Compound	Space group	Theory	Volume [Å³ per atom]	lab value
Zr2PtSi2	Immm	r²SCAN+rVV10	17	-
Mg$_2$In$_2$Te$_5$	P-3m1, trigonal	rev-vdW-DF2	33	-
BaSr$_5$O$_6$	C2/m, monoclinic	r2SCAN meta-GGA	18	-
magnesium orthogermanate	Imma, orthorhombic	r2SCAN meta-GGA	10	Mg2GeO4 (Fd-3m): volume 10.01 Å³/atom (diffraction)
Rb2Te5	C2/m	HSEsol	38	-
Rh$_3$Cu$_2$Sb	P-62m, hexagonal	r2SCAN meta-GGA	14	-
LaScPt$_2$Ge$_2$	P-3m1, trigonal	r2SCAN meta-GGA	20	-
CoPt$_4$	I4/mmm, tetragonal	r2SCAN meta-GGA	15	-
CrZn$_5$	Cmmm, orthorhombic	r2SCAN meta-GGA	14	-
BaSn$_2$Bi	Cm, monoclinic	DFT (PBEsol)	31	-
Bi2Te	P-3m1	r²SCAN+rVV10	35	-
SrSn$_3$S$_4$	R-3m, rhombohedral	r²SCAN+rVV10	25	-
Hf$_3$AlN	Cmcm, orthorhombic	r2SCAN meta-GGA	17	-
Th$_3$PN$_3$	R3m, rhombohedral	r2SCAN meta-GGA	19	-
TmMgSn	I4/mmm, tetragonal	r2SCAN meta-GGA	25	-
CuNi$_9$O$_{10}$	P-1, triclinic	r²SCAN+U	9	-
barium metatantalate	P-31m, trigonal	HSE06 hybrid DFT	16	-
iron cobaltite	Imma, orthorhombic	r²SCAN+U	10	-
Cu$_2$MgSiSe$_3$S	Cm, monoclinic	r²SCAN+rVV10	21	-
Ca$_3$Ni$_2$Ge$_3$O$_{12}$	C2/c, monoclinic	r²SCAN+U	11	-
MgAu$_3$	P6$_3$/mmc, hexagonal	r2SCAN meta-GGA	17	MgAu3 (Cmcm): volume 16.92 Å³/atom (diffraction)
Na$_2$Zn$_2$O$_3$	P2$_1$/c, monoclinic	r2SCAN meta-GGA	13	volume 12.91 Å³/atom (diffraction)
La5GaTe4	I4/m	DFT (PBEsol)	32	-
Ba3Mg3(TeO6)(PO4)2	P321	HSE06 hybrid DFT	15	-